DFT results

## PbO2 in I4_1/amd
r²SCAN results
remark: doubtful: the gap is so narrow that the bands may be crossed or inverted
computed Eg^dir: 0.499 eV

## CdPb5SeTe5 in P3m1
TPSSh results
computed Eg^dir: 1.256 eV

## WZnPb2O6 in Fm-3m
r²SCAN results
computed Eg^dir: 3.182 eV

## C14H4S12 in P-1, uniaxial [010] strain of +3%, laterally clamped
LDA results
remark: doubtful: the cells may differ in a second way, such as a distortion that only some of them made, so their differences needn't come from the stated change
computed Eg^dir: 1.018 eV

## FeRuSrO6 in P-31c, (0001) biaxial strain, ε = -4.5%
PBEsol results
remark: doubtful: the gap is so narrow that the bands may be crossed or inverted
computed Eg^dir: 0.251 eV

## pseudobrookite-type TiSc2O5, (001) biaxial strain, ε = +1.6%
HSE06 results
computed Eg^dir: 4.861 eV

## GaSeBr7 in Pc
GW (G0W0 from PBEsol) results
computed Eg^dir: 3.807 eV

## Ag2CdHfSSe3 in Amm2
HSE06 results
computed Eg^dir: 1.956 eV

## SnY2MgO6 in P-6m2
HSE06 results
computed Eg^dir: 2.547 eV

## AlCuS2 in R-3m, on the lattice of ScCuS2
B1WC results
computed Eg^dir: 3.214 eV
experiment: unstrained AlCuS2 (chalcopyrite, I-42d): band gap 3.5 eV

## BaKP in F-43m, (110) biaxial strain, ε = +1.2%
HSE06 results
computed Eg^dir: 1.990 eV
energy difference ΔE with respect to the unstrained lattice: 1.369 meV per atom
direction-averaged in-plane stress σip (positive for tension): 0.533 GPa

## In4AlP2Sb3 in Imm2
B1WC results
computed Eg^dir: 0.630 eV

## CAl4Cl6O in R3m
SCAN0 results
computed Eg^dir: 4.337 eV

## LaBaNaBr6 in P3, (0001) biaxial strain, ε = +1%
TASK results
computed Eg^dir: 4.043 eV

## Au8SiGe3S12 in P1
HSE06 results
computed Eg^dir: 2.313 eV

## MoO3 in Cmcm, uniaxial [010] strain of +1%, laterally clamped
BEEF-vdW results
remark: doubtful: it relaxed to a cell whose proportions differ from the given one's by over 8%
computed Eg^dir: 0.983 eV
experiment: MoO3 (orthorhombic alpha-MoO3, Pnma): smallest direct gap 3.2 eV (nanostructure, diffuse reflectance spectroscopy)